DFT results

## Ti2MnRu [P4/mmm]
SevenNet-l3i5 (machine-learned potential) results
lowest q = 0 optical phonon frequency ν_opt (minus sign if imaginary): 136.5 cm^-1

## La₂WO₆ [I-42m, No. 121]
PET-OMAD-S (machine-learned potential) results
lowest q = 0 optical phonon frequency ν_opt (minus sign if imaginary): -96.46 cm^-1

## hexagonal Na₃P
SevenNet-l3i5 (machine-learned potential) results
lowest q = 0 optical phonon frequency ν_opt (minus sign if imaginary): 79.76 cm^-1

## Sr2CeWS6 [P4/mmm]
SevenNet-0 (machine-learned potential) results
lowest q = 0 optical phonon frequency ν_opt (minus sign if imaginary): -127.4 cm^-1

## GaP, (001) biaxial strain, ε = +1.6%
MACE-MPA-0 (machine-learned potential) results
lowest q = 0 optical phonon frequency ν_opt (minus sign if imaginary): 320.7 cm^-1

## Nb3Al3C5 [P63/mmc]
PET-MAD-S 1.6 (machine-learned potential) results
lowest q = 0 optical phonon frequency ν_opt (minus sign if imaginary): 47.55 cm^-1

## GaAlN₂ [R-3m, No. 166]
DFT-PBE results
lowest q = 0 optical phonon frequency ν_opt (minus sign if imaginary): 184.3 cm^-1
mean clamped-ion dielectric constant: 6.468
experimental value: Al0.5Ga0.5N (alloy, P63mc): electronic permittivity 4.4 (film, in the basal plane, infrared ellipsometry)

## SrPbTi₂O₆ [Pmm2, No. 25]
DFT-PBEsol results
lowest q = 0 optical phonon frequency ν_opt (minus sign if imaginary): 60.43 cm^-1

## SrSi2 [P4132], +1.5% biaxial strain in the (001) plane
DFT-PBEsol results
lowest q = 0 optical phonon frequency ν_opt (minus sign if imaginary): 61.32 cm^-1

## Pt₄SiGe₃ [R3, No. 146]
MACE-MPA-0 (machine-learned potential) results
lowest q = 0 optical phonon frequency ν_opt (minus sign if imaginary): 37.32 cm^-1

## YNi₂Ge₂ [I4/mmm, No. 139]
DFT-PBE results
lowest q = 0 optical phonon frequency ν_opt (minus sign if imaginary): 66.73 cm^-1

## GaAlP2 [P-4m2], +2.4% biaxial strain in the (110) plane, other dimensions held
DFT-PBEsol results
lowest q = 0 optical phonon frequency ν_opt (minus sign if imaginary): 124.1 cm^-1
mean clamped-ion dielectric constant: 9.717